Simulation summary

Compound, Space group, Case, experiment, Functional, Remark, Magnetic moment [μB per atom]
monoclinic Au₄MnTi, C2/m, -, -, DFT (LDA), -, 0.7
hexagonal MnMoN₂, P6₃/mmc, -, -, DFT-r2SCAN, not the ground state, 1.2
CsCl-type cobalt monosilicide, -, -, -, PBEsol+SOC, -, 0.2
trigonal CuNiRh, P3m1, -, -, DFT-r2SCAN, -, 0.4
Y4Fe4B3C, I4mm, -, -, DFT-HSE06, -, 0.6
cubic Ga₃Mo, Pm3̄m, -, -, AM05, -, 0.2
tetragonal NiPt₄, I4/m, -, -, DFT (LDA), -, 0.1
tetragonal EuLaPo₂, P4/mmm, -, -, DFT-HSE06, -, 1.8
wolframite-type nickel(II) tungstate, -, -2% biaxial strain in the (001) plane, -, PBEsol+SOC, not the ground state, 0.3
orthorhombic MnPt₅, Cmmm, -, -, DFT-HSE06, -, 1.0
cubic Co₂GaTi, Fm3̄m, +4.5% biaxial strain in the (001) plane, unstrained Co2GaTi (Fm-3m): net moment 0.188 μB/atom, DFT-PBEsol, -, 0.2
hexagonal Co₆GaSn₄Zn, P6/mmm, -, -, rMS-RPBEl, -, 0.3